Q: What does DFT-r2SCAN give for ScGe2 [Cmcm]?
A: The highest mode slope is 4.8 cm-1/GPa, the highest mode Gruneisen parameter is 1.49, the least Gruneisen parameter of modes from 50 cm-1 is 1.01 and the bulk modulus is 83 GPa.

Task: estimate the DFT-r2SCAN result for orthorhombic copper germanium selenide [Imm2, No. 44].
Answer: highest mode slope 5.6 cm-1/GPa, highest mode Gruneisen parameter 1.41, least Gruneisen parameter of modes from 50 cm-1 -1.8 and bulk modulus 68 GPa

Q: What does DFT-r2SCAN give for hexagonal lanthanum(III) oxide?
A: The highest mode slope is 3.4 cm-1/GPa, the highest mode Gruneisen parameter is 0.89, the least Gruneisen parameter of modes from 50 cm-1 is 0.62 and the bulk modulus is 116 GPa.
In the lab, La2O3 (P-3m1) shows a bulk modulus of 113 GPa (A-type hexagonal).

Q: What does DFT-r2SCAN give for O11SrTa2V2 [Cm, No. 8]?
A: The highest mode slope is 5.2 cm-1/GPa, the highest mode Gruneisen parameter is 0.40 and the bulk modulus is 81 GPa.

Q: What does r²SCAN+U give for ferrobustamite (Ca5FeO18Si6)?
A: The highest mode slope is 7.6 cm-1/GPa, the highest mode Gruneisen parameter is 0.72, the least Gruneisen parameter of modes from 50 cm-1 is -2.2 and the bulk modulus is 104 GPa.

Q: What does DFT-r2SCAN give for CaN2 [I4/mmm]?
A: The highest mode slope is 4.2 cm-1/GPa, the highest mode Gruneisen parameter is 0.22, the least Gruneisen parameter of modes from 50 cm-1 is 0.22 and the bulk modulus is 82 GPa.
Measurements on it find a bulk modulus of 89 GPa (298 K, synchrotron powder XRD in a diamond-anvil cell).

Task: estimate the r²SCAN+rVV10 result for Ga2SbAs [I-42d].
Answer: highest mode slope 5.8 cm-1/GPa, highest mode Gruneisen parameter 1.46, least Gruneisen parameter of modes from 50 cm-1 -1.3 and bulk modulus 64 GPa

Q: What does DFT-r2SCAN give for inverse perovskite InNNd3?
A: The highest mode slope is 8.3 cm-1/GPa, the highest mode Gruneisen parameter is 1.87, the least Gruneisen parameter of modes from 50 cm-1 is 0.3 and the bulk modulus is 81 GPa.

Task: estimate the DFT-r2SCAN result for N2SiZr4 [Cmcm, No. 63].
Answer: highest mode slope 4.7 cm-1/GPa, highest mode Gruneisen parameter 1.67, least Gruneisen parameter of modes from 50 cm-1 0.8 and bulk modulus 184 GPa

Task: estimate the r²SCAN+rVV10 result for Cs2NaBiCl6 [Fm-3m].
Answer: highest mode slope 14.5 cm-1/GPa, highest mode Gruneisen parameter 1.19, least Gruneisen parameter of modes from 50 cm-1 0.1 and bulk modulus 24 GPa

Task: estimate the DFT-r2SCAN result for rock-salt CaO [Fm-3m].
Answer: highest mode slope 6.2 cm-1/GPa, highest mode Gruneisen parameter 2.54, least Gruneisen parameter of modes from 50 cm-1 2.54 and bulk modulus 117 GPa
As measured, CaO (Fm-3m) has a bulk modulus of 114 GPa (298 K, crystalline).

Q: What does DFT-r2SCAN give for perovskite strontium cerium oxide?
A: The highest mode slope is 5.6 cm-1/GPa, the highest mode Gruneisen parameter is 1.04, the least Gruneisen parameter of modes from 50 cm-1 is -0.6 and the bulk modulus is 123 GPa.
Measurements on it find a bulk modulus of 110.1 GPa (orthorhombic perovskite (Pbnm), powder, equation of state).

Q: What does DFT-r2SCAN give for RhZr2 [I4/mcm, No. 140]?
A: The highest mode slope is 2.7 cm-1/GPa, the highest mode Gruneisen parameter is 1.57 and the bulk modulus is 116 GPa.

Task: estimate the r²SCAN+rVV10 result for Cu3TaTe4 [P-43m].
Answer: highest mode slope 2.2 cm-1/GPa, highest mode Gruneisen parameter 0.38, least Gruneisen parameter of modes from 50 cm-1 -0.3 and bulk modulus 38 GPa

Q: What does DFT-r2SCAN give for AlSiSr [P-6m2, No. 187]?
A: The highest mode slope is 7.9 cm-1/GPa, the highest mode Gruneisen parameter is 0.96, the least Gruneisen parameter of modes from 50 cm-1 is 0.96 and the bulk modulus is 53 GPa.

Q: What does DFT-r2SCAN give for wolframite-type scandium orthoniobate [P2/c, No. 13]?
A: The highest mode slope is 4.3 cm-1/GPa, the highest mode Gruneisen parameter is 0.92, the least Gruneisen parameter of modes from 50 cm-1 is -4.0 and the bulk modulus is 177 GPa.